Computed values

compound & symmetry & case & method & remark & result & measured \\
\hline
wurtzite-type AlN with charge-balanced vacancy concentrations of 4.17% on the cation sublattice and 4.17% on the N sublattice & - & Al46N46 supercell, zero stress & r²SCAN+rVV10 & - & a 3.123 Å; cell parameter c 4.979 Å & - \\
wurtzite AlN doped with Zr (6.25% of cation sites), charge-compensated by cation vacancies (2.08% of cation sites) & - & (0001) growth plane, 0% biaxial strain, disorder represented by a single quasi-random Al44Zr3N48 supercell & DFT-PBEsol & not checked against measurements & a 3.158 Å; cell parameter c 4.960 Å & - \\
ZrO2 (polar orthorhombic Pca2₁) doped with Zn on 3.12% of the cation sublattice and charge-balanced by vacancies on 1.56% of O sites & - & (111) growth plane, 0% biaxial strain, disorder represented by a single quasi-random Zr31ZnO63 supercell & r²SCAN+rVV10 & not checked against measurements & a 5.270 Å; b 5.062 Å; cell parameter c 5.092 Å & - \\
wurtzite ZnO doped with 16.7% Be on the cation sites & - & zero stress, one Zn40Be8O48 special quasirandom structure (SQS) & DFT-PBEsol & not checked against measurements & a 3.135 Å; cell parameter c 5.067 Å & - \\
layered hexagonal AlN co-doped with 8.33 cat% Mg and 8.33 cat% Ti, held flat & - & Al40Mg4Ti4N48 SQS supercell, one configuration, coherent with wurtzite (0001) at -3% biaxial strain & r²SCAN+rVV10 & not checked against measurements & a 3.053 Å; cell parameter c 4.588 Å & - \\
wurtzite Al0.67Sc0.33N doped with 8.33% La on the cation sites & - & (0001) growth plane, 0% biaxial strain, disorder represented by a single quasi-random Al28Sc16La4N48 supercell & DFT (LDA) & not checked against measurements & a 3.308 Å; cell parameter c 5.024 Å & - \\
wz-GaN:Ca,Hf with 12.5% Ca and 12.5% Hf as percentages of all cation sites & - & zero stress, one Ga36Ca6Hf6N48 special quasirandom structure (SQS) & DFT (LDA) & not checked against measurements & a 3.281 Å; cell parameter c 5.203 Å & - \\
polar orthorhombic (Pca21) ZrO2 with V on 12.5% of the cation sites and N on 6.25% of the anion sites & - & zero stress, one Zr28V4O60N4 special quasirandom structure (SQS) & DFT-PBEsol & not checked against measurements; a more distorted form of the stress-free polar phase is lower & a 5.298 Å; b 5.024 Å; cell parameter c 5.060 Å & - \\
HfO2 (polar orthorhombic Pca2₁) doped with Al on 12.5% of the cation sublattice and charge-balanced by vacancies on 3.12% of O sites & - & (111) growth plane, 0% biaxial strain, disorder represented by a single quasi-random Hf28Al4O62 supercell & DFT (r2SCAN) & not checked against measurements; a more distorted form of the stress-free polar phase is lower & a 5.272 Å; b 4.974 Å; cell parameter c 5.041 Å & - \\
anatase TiO2 co-doped with 2 In and 1 W on Ti sites per 8 formula units & - & lowest-energy configuration found, zero stress, space group P1, axes of the ideal anatase cell with a ≤ b & DFT (LDA) & not checked against measurements & lattice constant a 3.796 Å; lattice constant b 3.819 Å; unit-cell edge length c 9.937 Å; volume per f.u. 36.01 Å³; largest deviation of α, β or γ from 90° 0.5 deg & - \\
wz-AlN:Mg,Ta with 33.3% Mg and 16.7% Ta as percentages of all cation sites & - & zero stress, one Al24Mg16Ta8N48 special quasirandom structure (SQS) & r²SCAN+rVV10 & not checked against measurements & a 3.277 Å; cell parameter c 4.992 Å & - \\
HfO2 (polar orthorhombic Pca2₁) doped with Al on 6.25% of the cation sublattice and charge-balanced by vacancies on 1.56% of O sites & - & (111) growth plane, -2% biaxial strain, disorder represented by a single quasi-random Hf30Al2O63 supercell & DFT (r2SCAN) & not checked against measurements; the polar phase is strongly distorted & a 5.226 Å; b 5.010 Å; cell parameter c 5.034 Å & - \\
YAgSb2 (yttrium silver antimonide) & #129 & - & DFT (r2SCAN) & - & lattice constant a 4.285 Å; cell parameter along the c axis 10.737 Å & a = 4.276, c = 10.48 Å (polycrystal, quoted from Sologub et al.) \\
layered hexagonal (held flat) AlN with Mg on 4.17% of the cation sites and V on 2.08% of the cation sites & - & stress-free, one quasi-random Al45Mg2VN48 cell & DFT (r2SCAN) & not checked against measurements & a 3.303 Å; cell parameter c 4.152 Å & - \\
magnesium-doped TiO2 in the rutile phase (1 Mg replacing Ti, 1 Mg interstitial, 16-f.u. cell) & - & lowest-energy arrangement identified, zero stress, space group Cm (No. 8), axes of the ideal rutile cell with a ≤ b & DFT-PBEsol & not checked against measurements; the rutile cell can't hold a distortion that may lower it & lattice constant a 4.636 Å; lattice constant b 4.730 Å; unit-cell edge length c 2.933 Å; volume per f.u. 32.15 Å³; largest deviation of α, β or γ from 90° 1.5 deg & - \\
wurtzite Al0.75Sc0.25N doped with 12.5% Y on the cation sites & - & zero stress, one Al30Sc12Y6N48 special quasirandom structure (SQS) & hybrid DFT (HSE06) & not checked against measurements & a 3.323 Å; cell parameter c 5.026 Å & - \\
rutile TiO2 & - & (110) film at +2% biaxial strain, space group Ima2, the ideal rutile cell's axes a ≤ b & r²SCAN+rVV10 & not checked against measurements & lattice constant a 4.607 Å; lattice constant b 4.607 Å; unit-cell edge length c 3.010 Å; volume per f.u. 31.93 Å³; largest deviation of α, β or γ from 90° 1.7 deg & - \\
polar orthorhombic (Pca21) Hf0.5Zr0.5O2 with Gd on 6.25% of the cation sites and compensating vacancies on 1.56% of the O sites & - & (111) film at -2% biaxial strain, one quasi-random Hf15Zr15Gd2O63 cell & DFT-PBEsol & not checked against measurements & a 5.208 Å; b 5.022 Å; cell parameter c 5.069 Å & - \\
polar orthorhombic (Pca21) HfO2 with Ca on 3.12% of the cation sites and compensating vacancies on 1.56% of the O sites & - & (001) film at +2% biaxial strain, one quasi-random Hf31CaO63 cell & DFT-PBEsol & not checked against measurements & a 5.337 Å; b 5.122 Å; cell parameter c 5.002 Å & - \\
halite-type AlN with boron replacing 8.33% of the host cations & - & zero stress, one Al44B4N48 special quasirandom structure (SQS) & r²SCAN+rVV10 & not checked against measurements & a 4.042 Å & - \\
polar orthorhombic (Pca21) Hf0.5Zr0.5O2 with Gd on 12.5% of the cation sites and Nb on 12.5% of the cation sites & - & stress-free, one quasi-random Hf12Zr12Gd4Nb4O64 cell & DFT (LDA) & not checked against measurements & a 5.216 Å; b 5.026 Å; cell parameter c 5.045 Å & - \\
Ta3B4 & Immm & axes a < b < c & DFT (r2SCAN) & - & lattice constant a 3.133 Å; lattice constant b 3.285 Å; cell parameter along the c axis 14.004 Å & a = 3.133 Å (on the paper's own axes) \\
rutile TiO2 supercell (8 formula units) with 3 Ge substituting for Ti & - & one quasi-random cell, stress-free, space group C2/m, the ideal rutile cell's axes a ≤ b & DFT-PBEsol & not checked against measurements & lattice constant a 4.532 Å; lattice constant b 4.532 Å; unit-cell edge length c 2.930 Å; volume per f.u. 30.09 Å³; largest deviation of α, β or γ from 90° 0.3 deg & - \\
Hf0.5Zr0.5O2 (polar orthorhombic Pca2₁) doped with Ni on 6.25% of the cation sublattice and charge-balanced by vacancies on 3.12% of O sites & - & zero stress, one Hf15Zr15Ni2O62 special quasirandom structure (SQS) & hybrid DFT (HSE06) & not checked against measurements & a 5.234 Å; b 5.047 Å; cell parameter c 5.084 Å & - \\